Formula & Symmetry & Case & Theory & Remark & Result & lab value \\
\hline
KAl2S2I3 & P-1 & - & GGA-PBE & - & volume per atom 49 Å^3/atom & - \\
hexagonal YAlO3 & P63/mmc & - & r²SCAN & - & volume per atom 12 Å^3/atom & volume 12.34 Å³/atom (diffraction) \\
Ir2GeSi & P21/m & - & r²SCAN & - & density ρ 13.50 g/cm3; decomposition energy ΔE_d (compound minus competing phases) 15 meV/atom; cohesive energy 6.23 eV per atom; N(E_F) 0.51 per eV per atom & - \\
NiAsO4 & P3121 & - & r2SCAN+U & the magnetic order is undecided & maximum magnetic moment on an individual atom 1.99 μ_B; saturation magnetic polarisation J_s 0.43 T; magnetic energy difference ΔE = E_other − E_FM (lowest-energy other order) 0.0 meV per magnetic atom & - \\
NpSe3 & Pm-3n & - & the Hubbard-I limit (on PBEsol, with multiplets scaled as the lanthanides' are) & - & valency of the f-element ion within the Hubbard-I approximation 3; valence-band-to-f charge-transfer energy in the Hubbard-I approximation 4.0 eV & - \\
Rb5Sc3Mo2S10 & C2/m & - & r²SCAN & - & volume per atom 24 Å^3/atom & - \\
Mg3MnS4 & Pm-3m & - & r²SCAN & - & density ρ 3.03 g/cm3; decomposition energy ΔE_d (compound minus competing phases) 11 meV/atom; cohesive energy 4.05 eV per atom & - \\
MnSbO4 & Cmmm & - & r2SCAN+rVV10 & - & magnetization M 0.0 μ_B/atom & - \\
double perovskite Ba2MnMoO6 & - & - & HSE & - & volume per atom 14 Å^3/atom & volume 13.69 Å³/atom (diffraction) \\
CrMnRuIn & F-43m & - & r²SCAN & - & E_form -0.1 eV per atom & - \\
delafossite CuGaO2 & R-3m & - & derived from r2SCAN and from AFQMC on cohesion (with the RPA's size correction) & - & E_coh/V (AFQMC) 0.423 eV/Å³ & - \\
Li9Mn2P4H & I4/m & - & r2SCAN+rVV10 & - & volume per atom 15 Å^3/atom & - \\
KLaTc2O6 & R32 & transition: Néel & PBE force theorem & - & Curie-Weiss temperature Θ_CW from force-theorem exchange parameters -713 K; energy width of the spin-wave dispersion within the force-theorem approach 313 meV; magnon velocity from the magnetic force theorem 115.6 km/s & - \\
LiBaNbSe4 & I-4 & - & r2SCANh & - & computed band gap E_g 2.1 eV & - \\
SbAsS3 & P21/c & - & r2SCAN+rVV10 & - & E_form -0.2 eV per atom & - \\
NiPdTe & Pnma & - & r²SCAN & - & magnetization M 0.0 μ_B/atom & - \\
MgBe2O3 & Imm2 & - & HSE & - & E_form -2.7 eV per atom & - \\
La2CeAs3 & P-3m1 & - & r²SCAN & - & E_form -1.8 eV per atom & - \\
Cs2P3 & Fmmm & - & HSEsol & - & E_form -0.5 eV per atom & - \\
KFeSe2 & C2/c & - & r²SCAN & - & E_form -0.9 eV per atom & - \\
Tl2CuPdCl6 & P21/m & - & r2SCAN+rVV10 & - & volume per atom 32 Å^3/atom & - \\
La3TlAs & Cmcm & - & r²SCAN & - & maximum magnetic moment on an individual atom 0.13 μ_B; saturation magnetic polarisation J_s 0.08 T; magnitude of the spin polarisation of the Fermi-level density of states 38 % & - \\
GdLu2Co6 & P-1 & - & r²SCAN & - & volume per atom 15 Å^3/atom & - \\
Sc2TiAlGe & P4mm & - & GGA-PBE & - & density ρ 4.16 g/cm3; cohesive energy 4.71 eV per atom; N(E_F) 0.94 per eV per atom & - \\